First-principles data

Experiment gives bulk MgO (Fm-3m) a band gap of 7.6 eV. Within HSE03, B1 magnesium monoxide (1 1 0) (10.5 Å thin film) is found to have a computed band gap Eg of 3.2 eV.
Experiment gives MgTe (F-43m) a band gap of 3.5 eV (quoted in the Experimental column of Table 1). Within HSE06@PBE, B1 magnesium telluride is found to have a computed band gap Eg of 1.1 eV.